Ta2CoRu5 (I4/mmm) was studied in DFT (PBEsol), where its volume per atom equals 13.9 Å³/atom.
Within DFT (PBEsol), Ag$_{4}$BNi$_{2}$Ti$_{2}$ (I4/mmm) is found to have a volume per atom of 14.4 Å³/atom.
Cr3Si (Pm-3n) (-2.4% biaxial strain in the (001) plane) was studied in PET-OMat-S (machine-learned potential), where its volume per atom equals 11.1 Å³/atom. In experiments on unstrained Cr3Si (Pm-3n), the volume is 11.81 Å³/atom (diffraction).
Rb$_{4}$STe (R$\bar{3}$m) was studied in DFT (PBEsol), where its volume per atom equals 43.7 Å³/atom.
Within r2SCAN meta-GGA, Al$_{3}$BaZn (I4mm) is found to have a volume per atom of 22.7 Å³/atom.
Within DFT-LDA, AuLa$_{2}$Si$_{2}$Zn (P$\bar{6}$m2) is found to have a volume per atom of 21.8 Å³/atom.
CuGaPt$_{2}$ (I4/mmm) was studied in r2SCAN+SOC, where its volume per atom equals 13.9 Å³/atom.
Cd$_{2}$Hg$_{2}$MgTe$_{5}$ (R3m) was studied in BEEF-vdW, where its volume per atom equals 37.2 Å³/atom.
Within BEEF-vdW, AlNiPtTi (F$\bar{4}$3m) (at 8 GPa) is found to have a volume per atom of 13.7 Å³/atom.
RuCu3Al4 (P4/mmm) was studied in HISS, where its volume per atom equals 13.2 Å³/atom.
Ca$_{3}$O$_{4}$Pt (I4/mmm) was studied in MACE-MPA-0 (machine-learned potential), where its volume per atom equals 14.4 Å³/atom.
stannite Cu$_{2}$GeSe$_{4}$Zn (I$\bar{4}$2m) (+1% biaxial strain parallel to (001)) was studied in DFT (PBEsol), where its volume per atom equals 21.6 Å³/atom. Experiment gives unstrained Cu2GeSe4Zn (I-42m) a volume of 21.73 Å³/atom (diffraction).
Within DFT-LDA, PdPtTi$_{6}$ (Pm$\bar{3}$) (+2.25% biaxial strain parallel to (110)) is found to have a volume per atom of 15.3 Å³/atom.
marcasite-type OsSb$_{2}$ was studied in r2SCAN meta-GGA, where its volume per atom equals 21.7 Å³/atom. Experiment gives it a volume of 21.26 Å³/atom (diffraction).
BaCaCdZn (F$\bar{4}$3m) was studied in r2SCAN meta-GGA, where its volume per atom equals 31.4 Å³/atom.
AlBN2 (Cm) (at 1.5 GPa) was studied in r2SCAN+rVV10, where its volume per atom equals 8.9 Å³/atom.